{"compound": "In2Al2GaP4As", "space_group": "Imm2, no. 44", "method": "r²SCAN+D3(BJ)", "relative permittivity εr (electronic contribution, averaged over directions)": 8.887, "static refractive index n(0) averaged over directions": 2.981}
{"compound": "K2SnBrI3", "space_group": "Immm, no. 71", "method": "r2SCAN", "remark": "doubtful", "relative permittivity εr (electronic contribution, averaged over directions)": 5.083, "static refractive index n(0) averaged over directions": 2.255}
{"compound": "tantalum pentoxide (Ta2O5)", "space_group": "Pmmn, no. 59", "system": "biaxially strained by +4.5% in the (001) plane, cell otherwise fixed", "method": "r2SCAN", "relative permittivity εr (electronic contribution, averaged over directions)": 5.003, "static refractive index n(0) averaged over directions": 2.237, "experimental value": "unstrained Ta2O5 (phase not stated): electronic permittivity = 4.84 (refractive index squared), refractive index = 2.28 (at 400 nm)"}
{"compound": "CsNaCdO2", "space_group": "C2/m, no. 12", "method": "r²SCAN+D3(BJ)", "relative permittivity εr (electronic contribution, averaged over directions)": 3.724, "static refractive index n(0) averaged over directions": 1.930}
{"compound": "tetragonal strontium zirconate", "space_group": "I4/mcm, no. 140", "method": "PBEsol", "relative permittivity εr (electronic contribution, averaged over directions)": 4.674, "static refractive index n(0) averaged over directions": 2.162, "extraordinary minus ordinary refractive index": 0.034}
{"compound": "Ga2Al3As5", "space_group": "Cm, no. 8", "method": "PBEsol", "remark": "doubtful", "relative permittivity εr (electronic contribution, averaged over directions)": 10.98, "static refractive index n(0) averaged over directions": 3.313}
{"compound": "YAgSSe", "space_group": "Cmm2, no. 35", "system": "+2.25% uniaxial strain parallel to [010]", "method": "r2SCAN", "remark": "doubtful", "relative permittivity εr (electronic contribution, averaged over directions)": 7.465, "static refractive index n(0) averaged over directions": 2.732}
{"compound": "BaSrCaF6", "space_group": "Imm2, no. 44", "method": "PBEsol", "relative permittivity εr (electronic contribution, averaged over directions)": 2.361, "static refractive index n(0) averaged over directions": 1.537, "experimental value": "BaSrCaF6 (alloy, Fm-3m): refractive index = 1.4458 (at 1539 nm, prism critical-angle refractometry)"}
{"compound": "Ga4S4TeSe", "space_group": "Imm2, no. 44", "method": "r²SCAN+D3(BJ)", "relative permittivity εr (electronic contribution, averaged over directions)": 5.387, "static refractive index n(0) averaged over directions": 2.321}
{"compound": "NaBrF2", "space_group": "P63/mmc, no. 194", "method": "LDA", "remark": "doubtful", "relative permittivity εr (electronic contribution, averaged over directions)": 2.581, "static refractive index n(0) averaged over directions": 1.607}
{"compound": "Ba2BiSbO5", "space_group": "P21, no. 4", "method": "r²SCAN+D4", "relative permittivity εr (electronic contribution, averaged over directions)": 4.747, "static refractive index n(0) averaged over directions": 2.179}
{"compound": "MgTiRhTl", "space_group": "F-43m, no. 216", "method": "PBEsol", "remark": "doubtful", "relative permittivity εr (electronic contribution, averaged over directions)": 26.87, "static refractive index n(0) averaged over directions": 5.184}
{"compound": "AgAlGeSe3S", "space_group": "P1", "method": "PBEsol", "relative permittivity εr (electronic contribution, averaged over directions)": 8.278, "static refractive index n(0) averaged over directions": 2.877}
{"compound": "LiTaIrAl", "space_group": "F-43m", "system": "+4.5% biaxial strain in the (001) plane, other dimensions held", "method": "PBEsol", "remark": "doubtful", "relative permittivity εr (electronic contribution, averaged over directions)": 21.76, "static refractive index n(0) averaged over directions": 4.665}
{"compound": "K2SnGeBr6", "space_group": "R3, no. 146", "method": "PBEsol", "remark": "doubtful", "relative permittivity εr (electronic contribution, averaged over directions)": 6.039, "static refractive index n(0) averaged over directions": 2.458}
{"compound": "Sn2Cd2ZnTe5", "space_group": "R3m, no. 160", "method": "PBEsol", "remark": "doubtful", "relative permittivity εr (electronic contribution, averaged over directions)": 10.96, "static refractive index n(0) averaged over directions": 3.311}
{"compound": "CaY2O4", "space_group": "Cmcm, no. 63", "method": "r2SCAN", "relative permittivity εr (electronic contribution, averaged over directions)": 3.845, "static refractive index n(0) averaged over directions": 1.961}
{"compound": "RbK4F5", "space_group": "C2/m", "method": "r2SCAN", "relative permittivity εr (electronic contribution, averaged over directions)": 1.960, "static refractive index n(0) averaged over directions": 1.400}
{"compound": "SiCN2", "space_group": "Pmn21, no. 31", "method": "PBEsol", "relative permittivity εr (electronic contribution, averaged over directions)": 5.687, "static refractive index n(0) averaged over directions": 2.385}
{"compound": "Fr2Tl2I3Br", "space_group": "Pm, no. 6", "method": "r2SCAN", "relative permittivity εr (electronic contribution, averaged over directions)": 3.525, "static refractive index n(0) averaged over directions": 1.878}
{"compound": "BeCd3Se4", "space_group": "P-43m, no. 215", "method": "r²SCAN+D4", "relative permittivity εr (electronic contribution, averaged over directions)": 6.317, "static refractive index n(0) averaged over directions": 2.513, "extraordinary minus ordinary refractive index": 0.000}
{"compound": "NbVO5", "space_group": "Ama2, no. 40", "method": "r2SCAN", "relative permittivity εr (electronic contribution, averaged over directions)": 3.394, "static refractive index n(0) averaged over directions": 1.842}
{"compound": "Ba2SrCaTa2O9", "space_group": "P-3m1, no. 164", "method": "LDA", "relative permittivity εr (electronic contribution, averaged over directions)": 4.551, "static refractive index n(0) averaged over directions": 2.133, "extraordinary minus ordinary refractive index": -0.033}
{"compound": "MgCdTe2", "space_group": "Cm, no. 8", "method": "PBEsol", "relative permittivity εr (electronic contribution, averaged over directions)": 6.939, "static refractive index n(0) averaged over directions": 2.634}
{"compound": "LiTlInNbTe4", "space_group": "I222", "method": "PBEsol", "remark": "doubtful", "relative permittivity εr (electronic contribution, averaged over directions)": 15.26, "static refractive index n(0) averaged over directions": 3.907}
{"compound": "CsNaLiF3", "space_group": "I4mm", "method": "r²SCAN+D3(BJ)-ATM", "relative permittivity εr (electronic contribution, averaged over directions)": 2.181, "static refractive index n(0) averaged over directions": 1.477, "extraordinary minus ordinary refractive index": 0.000}
{"compound": "Ga2TaNbO8", "space_group": "Cm", "method": "r2SCAN", "relative permittivity εr (electronic contribution, averaged over directions)": 4.084, "static refractive index n(0) averaged over directions": 2.021}
{"compound": "Fr4Au4Se3S", "space_group": "Imm2, no. 44", "method": "r2SCAN", "relative permittivity εr (electronic contribution, averaged over directions)": 4.280, "static refractive index n(0) averaged over directions": 2.069}
{"compound": "YBiO4", "space_group": "P2/c, no. 13", "method": "PBEsol", "remark": "doubtful", "relative permittivity εr (electronic contribution, averaged over directions)": 6.645, "static refractive index n(0) averaged over directions": 2.578}
{"compound": "CdZn2Se3", "space_group": "Imm2, no. 44", "system": "at a pressure of 4 GPa", "method": "HLE16", "relative permittivity εr (electronic contribution, averaged over directions)": 5.121, "static refractive index n(0) averaged over directions": 2.263}
{"compound": "SrV2PdS8", "space_group": "P-3", "method": "r²SCAN+D3(BJ)", "remark": "doubtful", "relative permittivity εr (electronic contribution, averaged over directions)": 14.08, "static refractive index n(0) averaged over directions": 3.752}
{"compound": "BeZn3SeTeS2", "space_group": "Pmm2", "method": "r²SCAN+D3(BJ)", "relative permittivity εr (electronic contribution, averaged over directions)": 6.226, "static refractive index n(0) averaged over directions": 2.495}